Simulation summary

MACE-MPA-0+D3(BJ) (machine-learned potential) gives P2Se3 [P-3m1] (remark: without LO-TO splitting) a top optical phonon of 347 cm⁻¹.
optB88-vdW predicts that Na$_{2}$Rh [Fm-3m, no. 225] (remark: without LO-TO splitting) has a top optical phonon of 198 cm⁻¹.
HSE06+D3 predicts that In$_{2}$TeS$_{4}$ [C2/m, no. 12] (remark: without LO-TO splitting) has a top optical phonon of 360 cm⁻¹.
r2SCAN gives TlPbTeBr [R3m, no. 160] (remark: without LO-TO splitting) a top optical phonon of 117 cm⁻¹.
HSE06 gives Y$_{3}$As$_{2}$ [R-3m, no. 166] (remark: without LO-TO splitting) a top optical phonon of 208 cm⁻¹.
r2SCAN gives CaCuO2 [P4/mmm] (remark: without LO-TO splitting) a top optical phonon of 600 cm⁻¹. Experiment gives CaCuO2 (infinite-layer, P4/mmm) a highest zone-centre phonon of 573 cm⁻¹ (film, 300 K, infrared reflectivity).
r2SCAN gives Sr$_{2}$IrH$_{5}$ [I4mm, no. 107] (uniaxial strain ∥ [001]: +2.4%) (remark: without LO-TO splitting) a top optical phonon of 1991 cm⁻¹.
HSE06 gives BaAuO$_{2}$ [P6$_{3}$/mmc, no. 194] (+1.12% [0001]/[11-20] shear strain) (remark: without LO-TO splitting) a top optical phonon of 705 cm⁻¹.
PET-OMat-S (machine-learned potential) predicts that LaFe2Al [R-3m] (remark: without LO-TO splitting) has a top optical phonon of 378 cm⁻¹.
HSE06 predicts that MgCd$_{3}$SeTe$_{3}$ [R3m, no. 160] (+2.4% [11-20]/[0001] shear strain) (remark: without LO-TO splitting) has a top optical phonon of 257 cm⁻¹.
MACE-MPA-0 (machine-learned potential) predicts that SrPtAuZn [R3m] (remark: without LO-TO splitting) has a top optical phonon of 169 cm⁻¹.
PET-OMAD-S (machine-learned potential) gives YRh$_{2}$Sn [I4/mmm, no. 139] (remark: without LO-TO splitting) a top optical phonon of 209 cm⁻¹.
PBEsol gives BaMgHg2Al2 [P-3m1] (on the lattice of BaMgAu2Al2) (remark: without LO-TO splitting) a top optical phonon of 291 cm⁻¹.
r2SCAN predicts that Pb2ZrNbO6 [R3m] (remark: without LO-TO splitting) has a top optical phonon of 752 cm⁻¹.
PBEsol0+SOC gives BaSrS$_{2}$O$_{8}$ [R-3, no. 148] (at 5 GPa) (remark: without LO-TO splitting) a top optical phonon of 1226 cm⁻¹.
PBEsol predicts that Rb$_{2}$LiBi [Cmcm, no. 63] (under biaxial strain of +1% in the (001) plane) (remark: without LO-TO splitting) has a top optical phonon of 403 cm⁻¹.
PBEsol predicts that CuInSiSe4 [I-4] (remark: without LO-TO splitting) has a top optical phonon of 411 cm⁻¹.
PBEsol gives zincblende HgTe (under biaxial strain of +0.5% in the (110) plane) (remark: without LO-TO splitting) a top optical phonon of 108 cm⁻¹. In the lab, HgTe (zinc blende, F-43m) shows a highest zone-centre phonon of 116 cm⁻¹ (film, 1.5 K, resonant Raman scattering).
r2SCAN predicts that MgY$_{2}$Zn [P4/mmm, no. 123] (remark: without LO-TO splitting) has a top optical phonon of 223 cm⁻¹.
GAM predicts that CsO [Cmce, no. 64] (uniaxial strain ∥ [010]: +0.75%) (remark: without LO-TO splitting) has a top optical phonon of 756 cm⁻¹. Experiment gives unstrained CsO (Immm) a highest zone-centre phonon of 742.5 cm⁻¹ (powder, Raman).
PBEsol gives ScAl$_{2}$N$_{3}$ [I-4m2, no. 119] (uniaxial strain ∥ [100]: -2.25%) (remark: without LO-TO splitting) a top optical phonon of 761 cm⁻¹.
PBEsol gives AlN [R3m] (remark: without LO-TO splitting) a top optical phonon of 845 cm⁻¹. In the lab, AlN (F-43m) shows a highest zone-centre phonon of 646 cm⁻¹ (film, infrared spectroscopic ellipsometry).
HISS gives CaLa2Cd3 [P4/mmm] (remark: without LO-TO splitting) a top optical phonon of 154 cm⁻¹.
SevenNet-l3i5 (machine-learned potential) predicts that ScAl$_{4}$As$_{5}$ [I-4, no. 82] (remark: without LO-TO splitting) has a top optical phonon of 330 cm⁻¹.